Computed values

VMoSe3Te (P3m1) | r2SCAN+rVV10 | lowest optical phonon at the zone centre (negative if imaginary): 24.86 cm⁻¹
ordered In0.75Al0.25As (R3m) | HSE | calculated smallest direct gap: 0.782 eV
ScGaS3 (P21/m) | r2SCAN+D3(BJ) | highest zone-centre vibration of the computed cell: 410.2 cm⁻¹
NbOIBr (P1) | SevenNet-l3i5+D3(BJ) (machine-learned potential) | volume: 25.3 Å³ per atom
AuCuIn2O4 (P-6m2) | TASK (remark: doubtful) | hole mass (harmonic mean over directions): 3.231 m_e
CsCl-type VRu | TM | density of states within about 0.2 eV of the Fermi level: 1.617 states/eV per atom | mean Fermi velocity: 3.040 10⁵ m/s
rock-salt lead(II) selenide, biaxial ε_∥ = +0.5%, (110) plane | vdW-DF-cx | lowest optical phonon at the zone centre (negative if imaginary): 57.48 cm⁻¹
KLa2NbO6 (C2/m), +3% biaxial strain in the (010) plane | HSE | calculated band gap: 5.21 eV
Zr6Ta3Ir2Rh (Cmmm) | GGA-PBEsol | density of states within about 0.4 eV of the Fermi level: 0.898 states/eV per atom
Ti3S5Te (P31m) | DFT-LDA | volume: 18.8 Å³ per atom
zinc-blende ZnS (F-43m), -2% uniaxial strain along [001] | GGA-PBEsol | volume: 19.1 Å³ per atom; vs experimental value: unstrained ZnS (F-43m): volume = 19.09 Å³/atom (diffraction)
Nb2Mn (I4/mcm) | r2SCAN+SOC | magnetic moment: 0.48 μB per atom
Fr5CuO2Se (P4/mmm) | r²SCAN | calculated band gap: 0.57 eV
In2PdNi (P4/mmm), +2.25% [001]/[100] shear strain | PET-OMat-S (machine-learned potential) (remark: without LO-TO splitting) | highest zone-center phonon: 181 cm⁻¹
aluminium niobate (I-4m2), initial structure: I-4m2 | AM05 (remark: doubtful) | electron effective mass: 0.53 electron masses
Na2LiSb (F-43m) | HSE | electron effective mass: 0.26 electron masses
Ba2Li (I4/mcm) | GGA-PBEsol | density: 3.305 g/cm³ | mean distance to the nearest neighbour: 3.710 Å | lattice constant a: 8.882 Å | lattice constant c: 7.174 Å | mean distance from the Li site to its 10 nearest neighbours: 3.735 Å
Au2ZrCl6 (P-3m1) | SCAN (remark: doubtful) | hole mass (harmonic mean over directions): 0.794 m_e
ZnLaAg2 (R-3m) | r²SCAN (remark: without LO-TO splitting) | highest zone-center phonon: 153 cm⁻¹
Ca3AlGa2Si2NbO14 (C2), +1% uniaxial strain along [100] | PET-MAD-S 1.6 (machine-learned potential) | energy relative to the unstrained cell: 0.423 meV/atom | uniaxial stress, positive in tension: 1.127 GPa
CaMnF6 (R-3), biaxial ε_∥ = +1%, (0001) plane | HISS | largest spin moment on one atom: 2.653 μB
Hf3B4 (Immm) | r²SCAN | formation energy: -0.91 eV per atom
KAuP2 (Cm) | TM | formation energy: -0.24 eV per atom
CuAgB2S2Se2 (C2), biaxial ε_∥ = +0.8%, (010) plane | GGA-PBEsol | static dielectric constant: 10.8